- LuThAl6 in P-6m2, no. 187: LDA cell volume per atom 19 Å³/atom
- orthorhombic germanium monosulfide in Pnma, no. 62, 2D sheet, 1-layer: r²SCAN E_vac − E_CBM 3.3 eV [lab value: GeS (Pnma): electron affinity 4.11 eV (photoemission ionisation energy minus band gap)]
- TaGa2Al(100) surface in I-4m2, no. 119, 7.6 Å thick film: r²SCAN (remark: doubtful: it includes the strain energy of another functional's geometry) specific surface energy 1.9 J m⁻²
- D03 TaW3(110) surface, 9.0 Å thick film: GGA-PBE work function 4.8 eV
- AlN (aluminum nitride): GGA-PBE heat of formation -1.3 eV per atom [lab value: formation enthalpy -76.5 kcal/mol (298 K)]
- orthorhombic tridymite (silica) in C2221, no. 20, (110) face, 4.4 Å thick film: GGA-PBEsol calculated smallest valence-to-conduction band gap at the same k-point 5.574 eV [lab value: bulk SiO2 (P42/mnm): optical gap 8.75 eV (single crystal, 290 K, optical absorption threshold)]
- SnPb2SiCGe3(010) surface in Amm2, no. 38, 16.6 Å thick film: GGA-PBEsol mean nearest-neighbour distance 2.352 Å, separation of the film's two opposite outermost atomic planes 17.42 Å, shortest interatomic distance 2.245 Å
- Mg2GaAl3O8 in R-3m, no. 166, germanium dopant on an aluminum site, 1 out of 6: r2SCAN+rVV10 (remark: doubtful) net spin magnetic moment per cell 0.360 μB, highest spin magnetic moment among all atomic sites 0.086 μB
- Ti4Al2CN(10-10) surface in P-3m1, no. 164, 7.9 Å thick film: GGA-PBEsol (remark: doubtful: it includes the strain energy of another functional's geometry) specific surface energy 2.9 J m⁻²
- CoPt2Cu in Pmmm, no. 47: r²SCAN average DOS within approximately ±0.4 eV of the Fermi level 0.602 states/eV per atom, spin polarisation in the vicinity of the Fermi level -41.21 %, highest spin magnetic moment among all atomic sites 2.228 μB
- CdInAlO4 in R3m, no. 160, lead dopant on an indium site, 1 in every 4, with +1.5% equibiaxial strain parallel to (0001) in the ordered crystal's frame: GGA-PBEsol (remark: doubtful) net spin magnetic moment per cell 0.121 μB, highest spin magnetic moment among all atomic sites 0.030 μB
- TiCu2Al in P4mm, no. 99: r²SCAN cell volume per atom 14 Å³/atom [lab value: TiCu2Al (Fm-3m): volume 13.66 Å³/atom (diffraction)]
- Li2RhPtGa4(10-10) surface in R-3m, no. 166, 6.3 Å thick film: r²SCAN work function 4.2 eV
- PdAuCuSn2 in P3m1, (11-20) surface, 6.7 Å film: GGA-PBEsol average DOS within approximately ±0.2 eV of the Fermi level 0.449 states/eV per atom
- MgZnSi2O6 in R3, no. 146: HSEsol calculated band-gap energy 6.2 eV
- Mo2S3Se in Pm, no. 6, neutral selenium-site vacancy, 36-site supercell, all Δμ = 0 relative to the elemental phases: PET-OMAD-S+D3(BJ) (machine-learned potential) formation enthalpy 2.8 eV
- TaMnGe4(100) surface in C2/m, no. 12, 12.2 Å thick film: LDA mean nearest-neighbour distance 2.549 Å, separation of the film's two opposite outermost atomic planes 10.93 Å, shortest interatomic distance 2.453 Å
- GeCrTe3 in R-3, sheet, 1 layer: PET-OMat-S+D3(BJ) (machine-learned potential) heat of formation -0.1 eV per atom
- BaSrRu2O6 in Imm2, no. 44: GGA-PBE a 5.663 Å, unit-cell edge length b 7.997 Å, lattice parameter c 5.704 Å
- WMoSi4 in C2/m, (100) surface, 15.6 Å film: GGA-PBEsol average DOS within approximately ±0.2 eV of the Fermi level 0.289 states/eV per atom
- TiSiC2(11-20) surface in R3m, no. 160, 9.6 Å thick film: GGA-PBE IP 4.2 eV
- SnSi4GeN8 in Pm, no. 6: PET-OMat-S+D3(BJ) (machine-learned potential) bulk modulus B 184 GPa
- β-silicon nitride(0001) surface in P63/m, no. 176, 4.4 Å thick film: GGA-PBEsol IP 5.9 eV
- K4SnTe4 in P-43m, no. 215, arsenic dopant on a tellurium site, 25% As-doped: LAK net spin magnetic moment per cell 1 μB, highest spin magnetic moment among all atomic sites 0.377 μB